Compound & Space group & Case & Method & Result & experiment \\
\hline
Sr5Ga2Bi & No. 140 & - & r2SCAN+rVV10 & formation energy -0.63 eV per atom & - \\
Ag2CdGeTe2S2 & C2 & - & HSE06 & volume 27.4 Å³ per atom & - \\
As16S17 & No. 1 & - & DD-r2SCANH with spin-orbit coupling & excess of the least direct gap over the band gap by DD-r2SCANH 0.00 eV & - \\
Sc2TiN & Immm & - & r2SCAN, for its lowest face & surface energy 1.27 J/m²; work function 3.17 eV & - \\
cubic ZrB & - & (110) facet & the study of adsorption in HSE06+D4 (starting from r2SCAN's structures) & adsorption energy of H by HSE06+D4 -1.35 eV & - \\
BaCo2(PO4)2 & No. 147 & - & r2SCAN+U & density 3.69 g/cm³; energy above competing phases 24 meV/atom & - \\
PdZnIn & No. 62 & - & r2SCAN & shear modulus 38 GPa; Young's modulus 102 GPa & - \\
Cd5TeSe4 & No. 82 & - & an optimally tuned hybrid (PBE-based) & tuned share of exact exchange at short range 32.2 %; spread of the Wannier function that it's tuned on 3.01 Å² & - \\
V2GeN & P63/mmc & - & r2SCAN & formation energy -0.81 eV per atom & - \\
Pb4TiO6 & No. 9 & - & HSE06 & formation energy -1.57 eV per atom & - \\
DyAg2In & No. 225 & - & PBEsol & volume 20.2 Å³ per atom & volume 20.27 Å³/atom (diffraction) \\
Cu4In3AlSe8 & No. 1 & - & r2SCAN+rVV10 & magnetic moment 0.00 μB per atom & - \\
Sr2Fe2O5 & Fmmm & - & r2SCANh & volume 13.5 Å³ per atom & Sr2Fe2O5 (Ima2): volume 13.57 Å³/atom (diffraction) \\
Fe8Co2Ge & No. 2 & - & r2SCAN & mean surface energy of the equilibrium shape 2.376 J/m²; flatness of the equilibrium shape 1.03; elongation of the equilibrium shape 1.02; sphericity of the equilibrium shape 0.96; formation energy of a 5 nm particle 0.117 eV per atom & - \\
Cu21Ag19 & P1 & (001) surface & RPBE & adsorption energy of CO by RPBE -0.49 eV; adsorption energy of COOH by RPBE 0.04 eV; adsorption energy of CO less that of COOH by RPBE -0.53 eV & - \\
ScHf3N2 & No. 194 & - & r2SCAN & bulk modulus 161 GPa & - \\
Hf2Zr8MnSb5 & I422 & (110) surface, slab: large & r2SCAN & adsorption energy of F by r2SCAN -2.92 eV & - \\
Zr2SiN & No. 194 & - & r2SCANh & magnetic moment 0.00 μB per atom & - \\
Pd8Te & I4/mmm & - & r2SCAN & density 11.60 g/cm³; energy above competing phases 12 meV/atom; cohesive energy 4.02 eV/atom; states at Fermi level 0.99 per eV per atom & - \\
Ag2PbGeSe4 & No. 23 & (010) facet & r2SCAN+rVV10 & surface energy 0.32 J/m² & - \\
SrHfO3 & Pnma & interstitial N & r2SCAN & binding energy of one added N atom -4.17 eV; volume that one added N atom takes up 8.3 Å³; change of the cell's net moment with one N atom added 1 μB & - \\
Cu2PdTe6 & No. 162 & neutral copper vacancy, Cu-rich chemical potentials & r2SCAN+rVV10 & formation energy 0.85 eV & - \\
Y12Ag5In & Immm & - & r2SCAN & bulk modulus 55 GPa & - \\
Hf3Ni4Ge4 & Immm & (015) surface, no spin & r2SCAN & surface energy 1.85 J/m² & - \\